Simulation summary

## Pd₂Si (space group Fm-3m), +0.5% biaxial strain in the (001) plane
DFT (PBEsol) results
calculated band gap: 0.00 eV
measured: unstrained Pd2Si (P-62m): band gap 0 eV (a metal, no gap)

## ClGa₂P (space group R-3m)
DFT (r2SCAN) results
calculated band gap: 0.00 eV

## WMoRuO9 (space group P4mm), +2% biaxial strain in the (110) plane
DFT (PBE) results
calculated band gap: 0.00 eV

## ordered InP₀.₆As₀.₄ (space group R3m), at 1.5 GPa
DFT (PBEsol) results
calculated band gap: 0.18 eV
measured: InP0.6As0.4 (alloy, F-43m): band gap 0.93 eV (film, 4 K, photoluminescence)

## ZnCdSn2O6 (space group Cm)
mBJ results
calculated band gap: 2.66 eV

## CrF3 (space group R-3c), spins ferromagnetic
hybrid DFT (HSE06) results
calculated band gap: 4.11 eV

## ordered Sn₀.₅Ge₀.₅Se₂ (space group P2/m), +3% biaxial strain in the (100) plane, other dimensions held
vdW-DF-cx results
calculated band gap: 0.00 eV

## SnSi7 (space group P-4m2)
SCAN results
calculated band gap: 0.49 eV

## N₃TiVZr (space group P3m1), -3% biaxial strain in the (11-20) plane, other dimensions held
WC results
calculated band gap: 0.00 eV

## N₄Sn₃ (space group I-43d)
HSE06@PBE results
calculated band gap: 0.62 eV
measured: N4Sn3 (γ, spinel, Fd-3m): band gap 1.6 eV (direct, approximate)

## Mg2SnSiN4 (space group Ama2)
HSE06@PBE results
calculated band gap: 2.17 eV

## AlGa₄InN₆ (space group P3m1)
PBE0@PBE results
calculated band gap: 2.76 eV

## ordered Sn₀.₂₅Si₀.₇₅O₂ (space group P2/m), +1.5% uniaxial strain along [001]
DFT (r2SCAN) results
calculated band gap: 3.83 eV

## SrMg2N2 (space group P-3m1), -1.2% biaxial strain in the (0001) plane
GW (G₀W₀@PBE) results
calculated band gap: 2.65 eV

## ordered RuGe₀.₂Si₀.₈ (space group R-3m), +3.6% shear strain between [1-100] and [11-20]
DFT (PBEsol) results
calculated band gap: 0.00 eV

## Zn4S3Te (space group Cm), at 8 GPa
HSE06@PBE results
calculated band gap: 2.00 eV

## ordered Hf₀.₂₅Zr₀.₇₅C (space group P4/mmm), +1% biaxial strain in the (001) plane
DFT (PBEsol) results
calculated band gap: 0.00 eV

## C₄GePb₂Si₃ (space group P3m1), -0.75% biaxial strain in the (0001) plane
r²SCAN+rVV10 results
calculated band gap: 0.00 eV

## Cd4SSeTe2 (space group Pm), +1% uniaxial strain along [010], other dimensions held
PBE+D3(BJ) results
remark: doubtful: the gap is so narrow that the bands may be crossed or inverted
calculated band gap: 0.10 eV

## ordered Ge₀.₃₇₅Si₀.₆₂₅ (space group Pmm2), +1% biaxial strain in the (001) plane
PBE0 results
remark: doubtful: the step to a band edge, which was taken from another method's bands, may not hold here
calculated band gap: 1.51 eV

## In₂LaO₆Sb (space group P-3m1), at 3 GPa
DFT (PBEsol) results
calculated band gap: 0.78 eV

## Co₃NiSi₄ (space group R3), +3% uniaxial strain along [1-100]
DFT (PBE) results
calculated band gap: 0.00 eV

## LaO₃Y (space group P3m1), +4.5% biaxial strain in the (10-10) plane
GW (G₀W₀@PBE) results
calculated band gap: 5.68 eV

## ordered GaSe₀.₅S₀.₅ (space group P-6m2), -1.2% biaxial strain in the (0001) plane
rev-vdW-DF2 results
calculated band gap: 1.24 eV

## cubic BaTiO3 (space group Pm-3m), -1.2% uniaxial strain along [111]
GW (G₀W₀@PBE) results
calculated band gap: 3.08 eV
measured: unstrained BaTiO3 (Pm-3m): band gap 3.41 eV (thermal gap from high-temperature equilibrium conductivity (above 600 C), conductivity minimum vs PO2)

## MgS₃Zn₂ (space group P3m1), +3% biaxial strain in the (0001) plane, other dimensions held
DFT (PBEsol) results
calculated band gap: 2.10 eV

## Zn2SeTe (space group P-4m2), -0.5% biaxial strain in the (100) plane
DFT (r2SCAN) results
calculated band gap: 1.51 eV
measured: unstrained ZnSe0.5Te0.5 (alloy, F-43m): band gap 2.3 eV

## Bi₄GeSnTe₈, freestanding sheet, +2% uniaxial strain in its plane, at right angles to a shortest lattice vector
HSEsol results
remark: doubtful: the k-points may have missed a band edge, or a crossing of bands
calculated band gap: 0.38 eV

## zinc-blende CdTe
HSE06@PBE results
calculated band gap: 1.43 eV
measured: band gap 1.45 eV (298 K)

## CdCr2Se4 (space group Fd-3m), on the lattice of CdCr2S4
DFT (PBEsol) results
calculated band gap: 0.00 eV
measured: unstrained CdCr2Se4 (spinel, Fd-3m): optical gap 1.32 eV (298 K, optical absorption edge)

## Ge₂Hf₃ (space group P4/mbm)
DFT (PBE) results
calculated band gap: 0.00 eV
measured: band gap 0 eV (metallic, no gap)

## Mo₂Si₆W (space group C222), -1.5% biaxial strain in the (001) plane
DFT (PBE) results
calculated band gap: 0.00 eV